First-principles data

ordered Sn0.25Si0.75 (C2/m), (110) face, hydrogen-terminated film, 3.9 Å thick / r2SCAN / VBM depth below vacuum 6.0 eV
TiHfSr2O6 (I4/m), (100) face, thickness t = 11.2 Å / PBE / VBM depth below vacuum 6.0 eV
cubic indium phosphide (F-43m), (110) face, thickness t = 16.8 Å / HSE06@PBE / VBM depth below vacuum 5.6 eV; vs experiment: ionisation energy = 5.69 eV ((110) face, photothreshold)
3R-molybdenum diselenide (R3m), 2D sheet, 2 layers thick / LDA (remark: doubtful) / VBM depth below vacuum 5.3 eV
LiBC5 (Amm2), (010) face, thickness t = 11.5 Å / PBEsol+D3(BJ) / VBM depth below vacuum 5.0 eV
rhombohedral molybdenum disulfide, 2D sheet, thickness 1 layer / LDA / VBM depth below vacuum 6.2 eV; vs experiment: MoS2 (2H monolayer, P63/mmc): ionisation energy = 6.02 eV (monolayer, UPS)
SnGe4STe4 (R3m), (11-20) face, thickness t = 6.3 Å / PBE / VBM depth below vacuum 4.9 eV
CrTiBr2Cl4, 2D sheet / PBEsol / VBM depth below vacuum 5.1 eV
SnTi2GeO8 (Immm), (010) face, thickness t = 9.8 Å / PBEsol / VBM depth below vacuum 7.5 eV
ordered HgSe0.5Te0.5 (Pmc2_1), (110) face, thickness t = 3.9 Å / LDA / VBM depth below vacuum 5.4 eV
α-germanium selenide (Pnma), 2D sheet, 2 layers thick / LDA / VBM depth below vacuum 4.8 eV; vs experiment: GeSe (orthorhombic layered, Pnma): ionisation energy = 5.48 eV (XPS)
Al2InAs3 (P3m1), (11-20) face, thickness t = 6.2 Å / HSE06@PBE / VBM depth below vacuum 5.7 eV
wurtzite aluminum antimonide, (11-20) face, thickness t = 8.7 Å / PBEsol / VBM depth below vacuum 5.1 eV; vs experiment: AlSb (phase not stated): ionisation energy = 5.22 eV (photothreshold)
HfSSe, 2D sheet / HSE06 (remark: doubtful) / VBM depth below vacuum 6.2 eV
m-hafnium oxide, (001) face, thickness t = 10.3 Å / HSE06 / VBM depth below vacuum 8.2 eV
ordered Mo0.5W0.5S2, 2D sheet / PBE / VBM depth below vacuum 5.8 eV
TiPtSiGe (Pmn21), (100) surface, 3.7 Å film / LDA / VBM depth below vacuum 4.4 eV
2H-silicon carbide (P6_3mc), (10-10) face, hydrogen-terminated film, 21.4 Å thick / LDA / VBM depth below vacuum 5.1 eV
ilmenite-type lithium niobate, (0001) face, thickness t = 18.9 Å / LDA / VBM depth below vacuum 7.1 eV
ZnCdNCl (R3m), (11-20) face, thickness t = 6.9 Å / PBE+D3 / VBM depth below vacuum 4.7 eV
tetragonal strontium titanate, (100) face, thickness t = 11.0 Å / PBE / VBM depth below vacuum 6.2 eV; vs experiment: SrTiO3 (cubic perovskite, Pm-3m): ionisation energy = 7.5 eV ((001) face, photoelectron spectroscopy)
TiHfN2Cl2 (P2_1/m), 2D sheet, 2 layers thick / HSE06 / VBM depth below vacuum 7.0 eV
TiBrCl (P4/nmm), (100) face, thickness t = 4.6 Å / HSE06 / VBM depth below vacuum 5.0 eV
ordered Hf0.5Zr0.5S2 (P2/m), 2D sheet, 2 layers thick / r²SCAN+rVV10 / VBM depth below vacuum 6.7 eV